Simulation summary

| formula | symmetry | case | experiment | method | remark | result |
|---|---|---|---|---|---|---|
| perovskite CsCdF3 | - | +1% biaxial strain in the (111) plane | - | DFT (PBEsol) | - | ΔE vs. the undeformed cell 0.870 meV/atom; average in-plane stress (σxx + σyy)/2 (tensile > 0) 0.869 GPa |
| InGaNAs | R3m | -1.5% uniaxial strain along [11-20] | - | DFT (PBEsol) | - | volume 18.6 Å³ per atom |
| Ti2SiGe | Pmma | +1.5% biaxial strain in the (100) plane | - | PET-MAD-S 1.6 (machine-learned potential) | doubtful: it relaxed to a cell whose proportions differ from the given one's by over 8% | ΔE vs. the undeformed cell 1.026 meV/atom; average in-plane stress (σxx + σyy)/2 (tensile > 0) 0.669 GPa |
| CuNiMnO4 | Cmcm | - | - | PBE+U | - | formation energy per atom -1.18 eV atom⁻¹ |
| LiYCu4 | F-43m | -2.25% uniaxial strain along [110] | - | DFT (r2SCAN) | - | DOS near EF (about ±0.2 eV) 0.563 states/eV per atom |
| BaMn2Ge2O8 | P-1 | - | - | PBE+U | - | formation energy per atom -2.26 eV atom⁻¹ |
| Ba2PtCdC6 | Fm-3m | - | - | DFT (r2SCAN) | - | DOS near EF (about ±0.2 eV) 1.037 states/eV per atom |
| ordered Sn0.3125Ge0.3125Si0.375 | Cm | - | - | DFT (PBEsol) | - | formation energy per atom 0.13 eV atom⁻¹ |
| GeSi2 | Cm | - | - | PET-MAD-S 1.6 (machine-learned potential) | - | compression modulus 82 GPa |
| CoPd3 | Pm-3m | on the lattice of Pd3Ir | unstrained CoPd3 (alloy, Fm-3m): ordered moment = 2 μB (for Co, neutron diffuse scattering) | DFT (PBE) | - | highest spin moment of any atom 2.093 Bohr magnetons; ν_VRH 0.324; isotropic aggregate VP 4.494 km/s; speed of sound (shear waves, polycrystal) 2.292 km/s; θD from the mean sound velocity 310.0 K |
| K5AgSe3 | P-62m | - | - | PW91 | - | volume 37.2 Å³ per atom |
| SrTiO3 | Amm2 | -1% biaxial strain in the (010) plane | SrTiO3 (perovskite): band gap = 3.2 eV (n-type anode, band-gap light photon energy) | HSEsol | - | calculated energy band gap 3.40 eV |
| ordered SnS1.25Se0.25Te0.5 | Cm | - | - | DFT (PBEsol) | - | min. Se–1NN distance 2.687 Å; maximum first-shell Se–neighbour separation r_max 2.721 Å |
| MnNbO4 | Cmmm | - | - | DFT (r2SCAN) | not the ground state | highest spin moment of any atom 3.674 Bohr magnetons |
| Mg2BrCl3 | C2/m | - | - | HSE06@PBE | - | calculated energy band gap 6.47 eV |
| NdSe | Fm-3m | on the lattice of NdTe | - | PBE+U | without LO-TO splitting | maximum zone-center phonon frequency (no LO-TO splitting) 106 cm^-1 |